Calculated properties

With r2SCAN, we obtain for IrLu (P63/mmc) a mean atomic volume of 21.6 Å³ per atom. As measured, IrLu (Pm-3m) has a volume of 18.50 Å³/atom (diffraction).
With PET-OMat-S (machine-learned potential), we obtain for fluorite-type SrCl2 a formation energy from the elements of -2.68 eV atom⁻¹. When it is measured, the formation enthalpy is -828.4 kJ/mol (298 K).
With PET-OMAD-S+D3(BJ) (machine-learned potential), we obtain for InGaZnO4 (R3m) (-1% uniaxial strain along [0001]) a directionally averaged lattice thermal conductivity κL at room temperature of 17.67 W/mK, a basal-plane (⊥ c) lattice thermal conductivity at room temperature of 21.43 W/mK, a phonon thermal conductivity along the c-axis at room temperature of 10.15 W/mK and a κl,avg (300 K, no isotope scattering) of 18.09 W/mK.
With PBEsol, we obtain for Ga2AlNAs2 (Imm2) (uniaxial ε_[100] = +2.25%, ε⊥ = 0) (remark: without LO-TO splitting) a highest optical phonon frequency at Γ of 436 cm-1.
With HISS, we obtain for TiCu2Al (Fm-3m) (-1.5% uniaxial strain along [110]) a mean atomic volume of 13.3 Å³ per atom. Experiment gives unstrained TiCu2Al (Fm-3m) a volume of 13.66 Å³/atom (diffraction).
Calculations on IrTaCa (P4/nmm) (in the CaHfIr lattice) with PBEsol yield a bulk resistivity at room temperature of 15.7 μΩ·cm.
Calculations on K4H3F (I4/mmm) with r2SCAN+D3(BJ) yield a directional harmonic mean hole mass ⟨1/mh*⟩⁻¹ of 1.249 m₀.
Calculations on N (P63/mmc) (+4.5% uniaxial strain along [11-20]) with PET-OMAD-S+D3(BJ) (machine-learned potential) (remark: doubtful: it relaxed to a cell whose proportions differ from the given one's by over 8%) yield a lowest optical phonon frequency at Γ (imaginary shown as negative) of -49.97 cm-1.